tetragonal N2 Sr1 in I4/mmm, tetragonal
functional: r2SCAN
maximum magnetic moment on an individual atom: 0.27 μB
volume magnetization μ0M: 0.00 T
absolute value of the spin polarization at EF: 0.00 %
energy by which FM order is favored over the best competing order: -67 meV per magnetic atom

filled skutterudite SrFe4Sb12
functional: r2SCAN
maximum magnetic moment on an individual atom: 1.46 μB
volume magnetization μ0M: 0.00 T
absolute value of the spin polarization at EF: 0.00 %
energy by which FM order is favored over the best competing order: -46 meV per magnetic atom

orthorhombic O6 W2 Zn1 in Pmn21, orthorhombic
functional: r2SCAN+U
maximum magnetic moment on an individual atom: 0.41 μB
volume magnetization μ0M: 0.00 T
energy by which FM order is favored over the best competing order: -35 meV per magnetic atom

triclinic C4 F6 O4 Ru1 in P-1, triclinic
functional: r2SCAN+rVV10
remark: the magnetic order is undecided
maximum magnetic moment on an individual atom: 0.75 μB
volume magnetization μ0M: 0.06 T
energy by which FM order is favored over the best competing order: 0.0 meV per magnetic atom

K2CoO2 in P21/c
functional: r2SCAN
maximum magnetic moment on an individual atom: 2.15 μB
volume magnetization μ0M: 0.00 T
energy by which FM order is favored over the best competing order: -156 meV per magnetic atom

monoclinic Ba8 Mn8 O21 in Pm, monoclinic
functional: HSE06
maximum magnetic moment on an individual atom: 3.17 μB
volume magnetization μ0M: 0.00 T
energy by which FM order is favored over the best competing order: -77 meV per magnetic atom

TiTaSb in I4/mmm
functional: r2SCAN
maximum magnetic moment on an individual atom: 0.59 μB
volume magnetization μ0M: 0.00 T
absolute value of the spin polarization at EF: 0.00 %
energy by which FM order is favored over the best competing order: -11 meV per magnetic atom

orthorhombic Ga1 O4 Ru1 in Cmmm, orthorhombic
functional: r2SCAN
maximum magnetic moment on an individual atom: 1.51 μB
volume magnetization μ0M: 0.00 T
absolute value of the spin polarization at EF: 0.00 %
energy by which FM order is favored over the best competing order: -31 meV per magnetic atom

hexagonal Co1 Sn1 Zr1 in P-62m, hexagonal
functional: r2SCAN
maximum magnetic moment on an individual atom: 1.33 μB
volume magnetization μ0M: 0.00 T
absolute value of the spin polarization at EF: 0.00 %
energy by which FM order is favored over the best competing order: -90 meV per magnetic atom

tetragonal Cu1 Mn4 Ti5 in P4/mmm, tetragonal
functional: r2SCAN
remark: the magnetic order is undecided
maximum magnetic moment on an individual atom: 2.33 μB
volume magnetization μ0M: 0.00 T
absolute value of the spin polarization at EF: 0.00 %
energy by which FM order is favored over the best competing order: -3 meV per magnetic atom

orthorhombic C1 Co1 Y2 in Immm, orthorhombic
functional: r2SCAN
maximum magnetic moment on an individual atom: 1.11 μB
volume magnetization μ0M: 0.00 T
absolute value of the spin polarization at EF: 0.00 %
energy by which FM order is favored over the best competing order: -42 meV per magnetic atom

hexagonal Ni5 Sc1 in P6/mmm, hexagonal
functional: r2SCAN
maximum magnetic moment on an individual atom: 0.52 μB
volume magnetization μ0M: 0.30 T
absolute value of the spin polarization at EF: 51 %
energy by which FM order is favored over the best competing order: 24 meV per magnetic atom

LiGdBr in P-3m1
functional: r2SCAN+rVV10
maximum magnetic moment on an individual atom: 7.43 μB
volume magnetization μ0M: 0.00 T
absolute value of the spin polarization at EF: 0.00 %
energy by which FM order is favored over the best competing order: -42 meV per magnetic atom

triclinic O24 Ti15 V1 in P1, triclinic
functional: HSE06
maximum magnetic moment on an individual atom: 2.05 μB
volume magnetization μ0M: 0.03 T

triclinic Ba2 Cu2 F12 Nb1 in P-1, triclinic
functional: r2SCAN+U
remark: the magnetic order is undecided
maximum magnetic moment on an individual atom: 0.69 μB
volume magnetization μ0M: 0.05 T

monoclinic Cu2 La1 O4 in C2/c, monoclinic
functional: r2SCAN+U
remark: the magnetic order is undecided
maximum magnetic moment on an individual atom: 0.63 μB
volume magnetization μ0M: 0.14 T
energy by which FM order is favored over the best competing order: 1 meV per magnetic atom

rhombohedral Co2 Cu3 Ni6 in R-3m, rhombohedral
functional: r2SCAN
remark: the magnetic order is undecided
maximum magnetic moment on an individual atom: 2.00 μB
volume magnetization μ0M: 0.71 T
absolute value of the spin polarization at EF: 58 %
energy by which FM order is favored over the best competing order: 0.0 meV per magnetic atom

V5O9 in P1
functional: r2SCAN+U
maximum magnetic moment on an individual atom: 1.39 μB
volume magnetization μ0M: 0.58 T
energy by which FM order is favored over the best competing order: 8 meV per magnetic atom

FeTaTe3 in P21/m
functional: r2SCAN+rVV10
maximum magnetic moment on an individual atom: 2.78 μB
volume magnetization μ0M: 0.00 T
energy by which FM order is favored over the best competing order: -92 meV per magnetic atom

cubic B3 Co10 Ru1 in Fm-3m, cubic
functional: r2SCAN
maximum magnetic moment on an individual atom: 1.66 μB
volume magnetization μ0M: 1.19 T
absolute value of the spin polarization at EF: 27 %
energy by which FM order is favored over the best competing order: 89.1 meV per magnetic atom

SmMn7O12 in Im-3
functional: r2SCAN
remark: 4f moments left out
maximum magnetic moment on an individual atom: 3.42 μB
volume magnetization μ0M: 1.60 T
absolute value of the spin polarization at EF: 100 %
energy by which FM order is favored over the best competing order: 6 meV per magnetic atom

tetragonal Cu1 O6 Sr2 Te1 in I4/m, tetragonal
functional: HSE06
maximum magnetic moment on an individual atom: 0.77 μB
volume magnetization μ0M: 0.00 T
energy by which FM order is favored over the best competing order: -5 meV per magnetic atom
experiment: ordered moment = 0.69 μB (for Cu, at 1.5 K, by neutron diffraction)

rhombohedral Ca2 Cu12 Ni5 in R-3m, rhombohedral
functional: r2SCAN
maximum magnetic moment on an individual atom: 0.34 μB
volume magnetization μ0M: 0.04 T
absolute value of the spin polarization at EF: 3 %
energy by which FM order is favored over the best competing order: 5 meV per magnetic atom

Ti10Ga3Sb3 in Fmm2
functional: r2SCAN
maximum magnetic moment on an individual atom: 0.38 μB
volume magnetization μ0M: 0.00 T
absolute value of the spin polarization at EF: 0.00 %
energy by which FM order is favored over the best competing order: -11 meV per magnetic atom